Calculated properties

indium(II) sulfide [No. 225], at 1.5 GPa by r2SCAN => mean atomic volume 21.9 Å³ per atom; vs experiment: InS (Pnnm) at ambient pressure: volume = 23.29 Å³/atom (diffraction)
chalcopyrite cadmium germanium diarsenide, at 1 GPa by HSE12s => calculated smallest direct gap 0.657 eV; vs experiment: CdGeAs2 (I-42d) at ambient pressure: band gap = 0.53 eV (0 K)
CoZr6Se2 [No. 189] by SevenNet-l3i5 (machine-learned potential) => lowest optical phonon frequency at Γ (imaginary shown as negative) 67.70 cm^-1
γ-TaNO, sheared by +2.25% between the [100] and [010] axes by PBEsol => electron effective mass m* 1.17 m_0
YMnRuGe2 [I-4m2] by MACE-MPA-0 (machine-learned potential) => elastic modulus C44 66.69 GPa, ν (Hill average) 0.311, aggregate compressional wave velocity VP 5.128 km/s, transverse sound velocity vt of the polycrystalline aggregate 2.685 km/s, θD from the mean sound velocity 344.3 K
C2H12N12O4 [C2/c], at 4 GPa by r2SCAN+D4 => electron effective mass m* 7.28 m_0
Sn6AuPd [No. 148] by SOGGA => D(E) averaged from about 0.2 eV below to about 0.2 eV above EF 0.415 states/eV per atom
Sr2IrPt3In4 [P-4m2], at 3 GPa by LDA => D(E) averaged from about 0.2 eV below to about 0.2 eV above EF 0.488 states/eV per atom
SnZn2GeO6 [No. 146] by HSE06@PBE => calculated smallest direct gap 3.327 eV
LaHAt2 [No. 160] by HSE06+D3 => calculated smallest direct gap 3.692 eV, VRH shear modulus G 10.85 GPa, Young's modulus (Voigt–Reuss–Hill average) 26.98 GPa, elastic modulus C11 65.17 GPa, elastic modulus C12 15.62 GPa, elastic modulus C13 2.95 GPa
Al2Ga4InP7 [No. 160] by HSE06 (remark: doubtful: it includes the strain energy of another functional's geometry) => heat of formation -0.53 eV per atom
InZn2Sb2 [No. 139] by HSE06 => calculated bandgap 0.00 eV